| Compound | Space group | Case | Functional | Remark | Computed Eg [eV] | measured |
|---|---|---|---|---|---|---|
| Sn3As2SeS5 | #1 | -0.5% biaxial strain in the (010) plane | DFT-LDA | - | 0.0 | - |
| rock-salt GaTe | #225 | - | r2SCAN meta-GGA | - | 0.0 | GaTe (C2/m): band gap = 1.8 eV (0 K) |
| Ni2C | #189 | - | HISS | - | 0.0 | - |
| Ag4CuAu3P4 | #121 | - | HSE06 hybrid DFT | - | 0.0 | - |
| NaGaSe2O8 | #12 | on the lattice of AgGaSe2O8 | HSE12s | - | 5.6 | - |
| ScGaAl2N4 | P-42m | - | DD-PBE0 | - | 4.4 | - |
| TiMo3S6Te2 | #156 | +1.5% biaxial strain in the (0001) plane | DFT-LDA | - | 0.0 | - |
| hexagonal LiO | P63/mmc | +1.5% shear strain between [0001] and [11-20] | PBE0 | - | 5.1 | unstrained LiO (P63/mmc): optical gap = 3.0 eV (powder, 295 K, UV/Vis diffuse reflectance) |
| BAl4AsSb4 | #160 | - | r²SCAN+SOC | - | 0.0 | - |
| rock-salt SrO | - | +0.8% biaxial strain in the (001) plane | DD-r²SCANH | - | 6.0 | unstrained SrO (Fm-3m): band gap = 5.7 eV |
| OsGa2 | #139 | on the lattice of OsAl2 | TM | doubtful: the cell isn't fully relaxed | 0.1 | - |
| Sn3MgO4 | Amm2 | +3% shear strain between [010] and [100] | DD-RSH-CAM | - | 1.8 | - |
| NaBaAlH6 | #216 | - | DFT-LDA | - | 2.4 | - |
| Cs2AgBr | P4/mmm | on the lattice of Cs2AgI | rVV10 | - | 0.6 | - |
| BaMoSe4 | #88 | - | HSE06@PBE | - | 1.4 | - |
| ordered Mg0.25Zn0.75Se | #6 | - | DSH | - | 3.3 | - |
| Sr6SnO8 | #225 | - | DD-PBE0+SOC | - | 5.1 | - |
| KMg4Sb3 | #166 | +1% biaxial strain in the (0001) plane | r2SCAN meta-GGA | - | 1.0 | - |
| TiW3CN3 | #25 | - | HSE06 hybrid DFT | - | 0.0 | - |
| SnSi2 | #141 | +0.8% biaxial strain in the (110) plane | PBEsol0 | - | 1.2 | - |
| ordered Ge0.5Si0.5O2 | #65 | +1% biaxial strain in the (001) plane | r2SCAN meta-GGA | - | 3.8 | - |
| KAuS2 | #47 | - | DFT (PBEsol) | - | 0.2 | - |
| CsSnP | #160 | - | DFT (PBEsol) | - | 0.5 | - |
| Ba2NF | R-3m | - | BLYP | - | 1.3 | - |